{"compound": "Zn2RuLa4", "space_group": "C2/m, monoclinic", "system": "Co-for-Ru substitution, 1/4 substitution", "method": "DFT-r2SCAN", "density of states within about 0.4 eV of the Fermi energy [states/eV per atom]": 0.866}
{"compound": "Sn4TiS5Se5", "system": "P-for-S substitution (site 1 of 5) in a sheet, 1/10 substitution", "method": "HSE03", "remark": "doubtful", "total magnetization of the cell [μ_B]": 0.000, "largest local spin magnetic moment μ_spin [μ_B]": 0.155}
{"compound": "AlIr2Y3Mg3", "space_group": "P31m, trigonal", "system": "Co-for-Ir substitution, 1/6 substitution", "method": "r2SCAN+rVV10", "remark": "doubtful: it includes the strain energy of another functional's geometry", "substitutional energy [eV]": 2.22}
{"compound": "AlCoHf", "space_group": "P31m, trigonal", "system": "neutral Hf on the Co site (9-fold site), 27-atom simulation cell, with respect to the elemental phases", "method": "r2SCAN+rVV10", "formation energy [eV]": 3.02}
{"compound": "Na2KCsTe2", "space_group": "P-3m1, trigonal", "system": "(10-10) slab, slab thickness = 13.9 Å", "method": "mBEEF", "EA [eV]": 2.71}
{"compound": "WP2", "space_group": "C2/m", "system": "V substituting for W, 1 in 12", "method": "PET-OMAD-S (machine-learned potential)", "substitutional energy [eV]": -0.89}
{"compound": "AuCsC2", "space_group": "P4/mmm, tetragonal", "system": "(110) slab, slab thickness = 13.4 Å", "method": "r2SCAN+rVV10+SOC", "EA [eV]": 2.76}
{"compound": "Sr2Pd4ZnP3", "space_group": "P-4m2", "system": "Cu substituting for Pd (site 1 of 3), 1 in 16", "method": "DFT-PBEsol", "substitutional energy [eV]": 0.60}
{"compound": "Ga4SrBaTe8", "space_group": "C222, orthorhombic", "method": "DFT-PBEsol", "calculated E_gap [eV]": 0.27}
{"compound": "SnTaTi2", "space_group": "P42/mmc, tetragonal", "system": "neutral Sn vacancy defect, simulation box of 32 atoms", "method": "DFT-r2SCAN", "density of states within about 0.4 eV of the Fermi energy [states/eV per atom]": 1.357}
{"compound": "ZnS", "space_group": "P3m1, trigonal", "system": "Ge-for-Zn substitution (site 1 of 8), 1/24 substitution", "experiment": "undoped ZnS (phase not stated): band gap 3.8 eV (298 K)", "method": "mBEEF", "calculated widest gap in the density of states around EF [eV]": 2.034, "calculated energy separation between the highest filled and lowest empty states [eV]": 2.034}
{"compound": "SrB2MnO6", "space_group": "R-3, rhombohedral", "system": "neutral B vacancy defect, simulation box of 40 atoms", "method": "MS1", "remark": "doubtful", "total magnetization of the cell [μ_B]": 9, "largest local spin magnetic moment μ_spin [μ_B]": 2.760}
{"compound": "HfSSe", "space_group": "Cm", "method": "rVV10", "calculated E_gap [eV]": 0.68}
{"compound": "Ir6FeW", "space_group": "P4/mmm, tetragonal", "system": "Pt-for-Ir substitution (site 2 of 2), 1/24 substitution", "method": "DFT-HSE06", "density of states within about 0.4 eV of the Fermi energy [states/eV per atom]": 0.388, "total magnetization of the cell [μ_B]": 0.000, "largest local spin magnetic moment μ_spin [μ_B]": 3.747}
{"compound": "Ge4SSe3", "space_group": "Pc, monoclinic", "experiment": "GeS0.25Se0.75 (alloy, Pnma): band gap 1.27 eV (nanostructure, diffuse reflectance)", "method": "DFT-HSE06", "calculated widest gap in the density of states around EF [eV]": 1.454, "calculated energy separation between the highest filled and lowest empty states [eV]": 1.454}
{"compound": "inverse Heusler CoMn2Ge", "space_group": "F-43m, cubic", "system": "(110) slab, slab thickness = 8.0 Å", "method": "DFT-PBEsol", "remark": "doubtful", "mean distance to the closest neighbouring atom [Å]": 2.391, "film thickness measured between the outermost atomic centers [Å]": 6.364, "shortest nearest-neighbor distance [Å]": 2.348}